First-principles data

formula, space group, system, method, mean atomic volume [Å^3/atom], observed
zirconium tin oxide ZrSnO₄, Pmn2₁, -, rigid-ion Morse (force field), 12.4, -
scandium indium nitride ScInN₂, P3m1, -, DFT (r2SCAN), 14.9, -
Co-Nb-Al compound CoNbAl₆, C2/m, -, PET-OMat-S (machine-learned potential), 15.0, -
lanthanum titanium niobium oxide La₂TiNbO₇, Ama2, -, DFT (LDA), 12.8, -
PbGeCSe, P3m1, -, DFT (LDA), 19.0, -
α-AsGaO₄, P3₁21, -2% isotropic strain within the (0001) plane, SevenNet-l3i5 (machine-learned potential), 14.2, "unstrained AsGaO4 (P3121): volume = 13.63 Å³/atom (293 K, diffraction)"
HfW2NbO8, P2/m, -, DFT (PBEsol), 11.6, -
GaGe₂SbTe₅, P3m1, -, DFT (LDA), 26.9, -
In₄NP₃, P-43m, +1.6% isotropic strain within the (001) plane, GFN1-xTB (tight binding), 24.5, -
In3Ga3P5As, P3m1, -, PET-MAD-S 1.6 (machine-learned potential), 23.4, -
RbYOS, Pmm2, -, DFT (r2SCAN), 28.4, -
hafnium titanium nitride HfTiN, Cmmm, -1% [010] uniaxial strain, DFT (PBEsol), 13.5, -